Computed values

We ran the RPA on the volume (on r²SCAN's orbitals) on TlGe3SbTe5 in R3m and found that its volume in the random-phase approximation is 29.32 Å^3/atom. When Na2ZnGeO4 in Pc is calculated with the RPA on the volume (on PBEsol's orbitals), the volume in the random-phase approximation is 13.33 Å^3/atom. As measured, Na2ZnGeO4 (Pc) has a volume of 13.26 Å³/atom (diffraction). When Li3Pd2H4 in I4/mmm is calculated with the RPA on the volume (on r²SCAN's orbitals), the volume in the random-phase approximation is 8.66 Å^3/atom. We ran the RPA on the volume (on r²SCAN's orbitals) on LiCu2 in Fd-3m and found that its volume in the random-phase approximation is 13.55 Å^3/atom. When ZnCdMg2S4 in Pmn2_1 is calculated with the RPA on the volume (on r²SCAN's orbitals), the volume in the random-phase approximation is 22.30 Å^3/atom. When α-sodium aluminate is calculated with the RPA on the volume (on PBEsol's orbitals), the volume in the random-phase approximation is 9.52 Å^3/atom. When InCuSiTe4 in I-4 is calculated with the RPA on the volume (on r²SCAN's orbitals), the volume in the random-phase approximation is 29.99 Å^3/atom. When NbTiAlO6 in P4_2nm is calculated with the RPA on the volume (on r²SCAN's orbitals), the volume in the random-phase approximation is 10.35 Å^3/atom. When Al2BeSiN4 in Pc is calculated with the RPA on the volume (on r²SCAN's orbitals), the volume in the random-phase approximation is 9.43 Å^3/atom. We ran the RPA on the volume (on r²SCAN's orbitals) on Ag2InGaTe2Se2 in C2 and found that its volume in the random-phase approximation is 28.88 Å^3/atom. When Nb2FeB2 in P4/mbm is calculated with the RPA on the volume (on r²SCAN's orbitals), the volume in the random-phase approximation is 11.42 Å^3/atom. We ran the RPA on the volume (on r²SCAN's orbitals) on tetragonal barium molybdate and found that its volume in the random-phase approximation is 16.70 Å^3/atom. When it is measured, the volume is 16.67 Å³/atom (298 K, diffraction).